PBEsol predicts that In2Al4NSb5 [P3m1] (at p = 6 GPa) has a mean atomic volume of 25 A^3/atom.
HSE06@PBE predicts that beta-Zr2N2S (-3% axial strain in the [1-100] direction) has a calculated minimum vertical band gap of 2.917 eV.
HSE06 gives antiperovskite Ca3PbO [Pm-3m] a calculated minimum vertical band gap of 0.442 eV.
AM05 gives BaYAs [I4/mmm] (ε_biax = +2% in the (110) plane) a mean atomic volume of 28 A^3/atom.
RPBE gives Mn2Rh2SbPb3 [Pm] a net spin moment of 0.0 μB per atom.
PBE+D3(BJ) gives Re2WTiTe8 [Pm] (at p = 0.5 GPa) a mean atomic volume of 24 A^3/atom.
rev-vdW-DF2 predicts that AlB3N4 [Pmm2] (remark: doubtful) has an electron effective mass m* of 0.74 mₑ.
r²SCAN predicts that HfZrO4 [P21212] has a density of 7.510 g/cc, a mean nearest-neighbour (NN) spacing of 2.038 Å, an a-axis lattice constant of 4.933 Å, a lattice parameter b of 5.223 Å, a unit-cell parameter c of 5.727 Å and a ⟨d⟩ from the Zr site to its 6 NNs of 2.112 Å.
rVV10 gives alpha-HgI2 [P42/nmc] a mean atomic volume of 41 A^3/atom. As measured, HgI2 (P42/nmc) has a volume of 39.46 Å³/atom (diffraction).
GFN1-xTB (tight binding) gives a freestanding sheet of W2S3Se (-1.5% uniaxial strain along the shortest lattice vector) a hole eff. mass (directional harmonic avg.) of 0.721 mₑ, a strain energy of 2.471 meV/atom and a uniaxial membrane stress (negative in compression) of -1.794 N/m.
LDA predicts that Be5Hf [P6/mmm] has a mean atomic volume of 10 A^3/atom.
PBEsol predicts that Ag3CuNi2Sn2 [Amm2] (remark: doubtful) has a DOS near EF (about ±0.2 eV) of 0.452 states/eV per atom.
PBEsol gives ZrSiC2 [P3m1] (remark: doubtful) an electron effective mass m* of 0.50 mₑ.
PBEsol gives γ-Ag5Zn8 (-3% axial strain in the [111] direction) (remark: doubtful) a DOS near EF (about ±0.4 eV) of 0.189 states/eV per atom and a strain energy of 4.384 meV/atom.
PBEsol predicts that ScFe6Ge6 [P6/mmm] (spins ferromagnetic) (remark: doubtful: it includes the strain energy of another functional's geometry) has a formation enthalpy of -0.3 eV/atom.
BLYP gives CoFe [P-6m2] a calculated band gap Eg of 0.0 eV. In the lab, CoFe (phase not stated) shows a band gap of 0 eV (metallic, no gap).